{"compound": "tetragonal CeRu2Si2", "space_group": "I4/mmm, no. 139", "system": "-3% biaxial strain in the (100) plane, other dimensions held", "method": "GGA-PBEsol", "theoretical band gap [eV]": 0.0, "experimental value": "unstrained CeRu2Si2 (tetragonal, I4/mmm): band gap 0 eV (a metal, no gap)"}
{"compound": "Co7Ni", "space_group": "Pmm2", "method": "GGA-PBEsol", "theoretical band gap [eV]": 0.0}
{"compound": "rhombohedral Sb2S3", "space_group": "R-3m, no. 166", "system": "-2.4% biaxial strain in the (0001) plane", "method": "HSE06", "theoretical band gap [eV]": 0.6, "experimental value": "unstrained Sb2S3 (Pnma): band gap 1.62 eV"}
{"compound": "rhombohedral In2GaAlO6", "space_group": "R3, no. 146", "method": "HSE06@PBE", "theoretical band gap [eV]": 3.8}
{"compound": "monoclinic Cd2MnZnTe4", "space_group": "Cm, no. 8", "system": "+1% uniaxial strain along [100]", "method": "GGA-PBEsol", "theoretical band gap [eV]": 0.6}
{"compound": "tetragonal LaLuAl2O6", "space_group": "I-42m, no. 121", "system": "+2% biaxial strain in the (001) plane", "method": "GGA-PBE", "theoretical band gap [eV]": 4.1}
{"compound": "InGaP2", "space_group": "P3m1", "system": "-1.6% biaxial strain in the (0001) plane", "method": "HSE06@PBE", "theoretical band gap [eV]": 1.5, "experimental value": "unstrained Ga0.5In0.5P (alloy, F-43m): band gap 1.85 eV (direct)"}
{"compound": "trigonal ScBN2", "space_group": "P3m1, no. 156", "system": "on the lattice of AlBN2", "method": "rev-vdW-DF2", "theoretical band gap [eV]": 1.9}
{"compound": "orthorhombic BaSrZrPbO6", "space_group": "Pmmm, no. 47", "method": "r²SCAN", "theoretical band gap [eV]": 2.2}
{"compound": "alpha-Li3N", "system": "-3% biaxial strain in the (10-10) plane", "method": "PBE0", "theoretical band gap [eV]": 2.8, "experimental value": "unstrained Li3N (P6/mmm): band gap 2.2 eV (300 K)"}
{"compound": "wurtzite InP", "space_group": "P63mc", "system": "+1.5% uniaxial strain along [0001]", "method": "PBE0", "theoretical band gap [eV]": 1.8, "experimental value": "InP (P63mc): band gap 1.42 eV (nanostructure, 300 K, photoluminescence)"}
{"compound": "trigonal GeV2C2Sn", "space_group": "P3m1, no. 156", "method": "GGA-PBE", "theoretical band gap [eV]": 0.0}
{"compound": "rutile TiO2", "space_group": "P42/mnm", "system": "+1% uniaxial strain along [100]", "method": "MS2", "theoretical band gap [eV]": 2.3, "experimental value": "unstrained TiO2 (rutile, P42/mnm): band gap 3.03 eV (direct forbidden)"}
{"compound": "1T-TiTe2", "space_group": "P-3m1", "system": "+3% biaxial strain in the (0001) plane, other dimensions held", "method": "LDA", "theoretical band gap [eV]": 0.0, "experimental value": "unstrained TiTe2 (P-3m1): band gap 0 eV (metallic, no gap)"}
{"compound": "In2S3", "space_group": "R-3c", "system": "+1.6% biaxial strain in the (0001) plane", "method": "PBE0", "remark": "doubtful: the step to a band edge, which was taken from another method's bands, may not hold here", "theoretical band gap [eV]": 1.7, "experimental value": "unstrained In2S3 (β, I41/amd): band gap 2.0 eV (direct)"}
{"compound": "orthorhombic CrTaS4", "space_group": "Cmmm, no. 65", "system": "-1.5% uniaxial strain along [010]", "method": "GGA-PBEsol", "theoretical band gap [eV]": 0.0}
{"compound": "monoclinic ZnSnSi2O7", "space_group": "C2, no. 5", "method": "LDA", "theoretical band gap [eV]": 3.1}
{"compound": "LuTaO4", "space_group": "P2/c", "method": "GGA-PBE", "theoretical band gap [eV]": 4.3}
{"compound": "tetragonal ReGe2", "space_group": "I4/mmm, no. 139", "method": "r²SCAN", "theoretical band gap [eV]": 0.0}
{"compound": "rhombohedral La2PbHfO6", "space_group": "R-3, no. 148", "system": "at 3 GPa", "method": "r²SCAN+SOC", "theoretical band gap [eV]": 2.3}
{"compound": "orthorhombic BaSrZr2O6", "space_group": "Pmm2, no. 25", "method": "GGA-PBEsol", "theoretical band gap [eV]": 3.3}
{"compound": "trigonal ordered Si0.5Ge0.5", "space_group": "P3m1, no. 156", "system": "at 2 GPa", "method": "GW (G0W0 from PBEsol)", "theoretical band gap [eV]": 0.8, "experimental value": "Si0.5Ge0.5 (alloy, amorphous): optical gap 1.45 eV (film, hydrogenated a-Si,Ge:H, about 50 at.% Ge, glow discharge, Tauc plot)"}
{"compound": "SnZnTe2", "system": "sheet", "method": "r²SCAN", "theoretical band gap [eV]": 1.2}
{"compound": "open-framework Si (Si24)", "space_group": "Cmcm, no. 63", "system": "+1.5% biaxial strain in the (100) plane", "method": "r²SCAN+rVV10", "theoretical band gap [eV]": 0.7, "experimental value": "unstrained Si (Cmcm): band gap 1.29 eV (powder, optical absorption edge)"}
{"compound": "CsMgF3", "space_group": "Pm-3m", "method": "HSE06", "theoretical band gap [eV]": 9.0}
{"compound": "trigonal Ge2BiAsTe5", "space_group": "P3m1, no. 156", "method": "HSE06@PBE", "theoretical band gap [eV]": 0.5}
{"compound": "cubic SrTiO3", "space_group": "Pm-3m", "system": "+1.5% biaxial strain in the (001) plane", "method": "GW (G0W0 from LDA)", "theoretical band gap [eV]": 3.3, "experimental value": "unstrained SrTiO3 (Pm-3m): band gap 3.2 eV (powder, photoelectrochemical photocurrent spectrum)"}
{"compound": "orthorhombic ordered Ta0.5Nb0.5C", "space_group": "Pmma, no. 51", "method": "GGA-PBE", "theoretical band gap [eV]": 0.0}
{"compound": "BN", "system": "sheet, +2.4% biaxial strain in its plane", "method": "PW91", "theoretical band gap [eV]": 4.5}
{"compound": "rhombohedral Sc2H3Br3", "space_group": "R32, no. 155", "method": "HSE06", "theoretical band gap [eV]": 3.0}
{"compound": "ZrSnSe4", "system": "nanosheet, +2.4% biaxial strain in its plane", "method": "r²SCAN", "remark": "doubtful: the gap is so narrow that the bands may be crossed or inverted", "theoretical band gap [eV]": 0.1}
{"compound": "orthorhombic CuGeO2", "space_group": "Cmc21, no. 36", "system": "-3% biaxial strain in the (001) plane, other dimensions held", "method": "PBE+D3", "theoretical band gap [eV]": 0.0}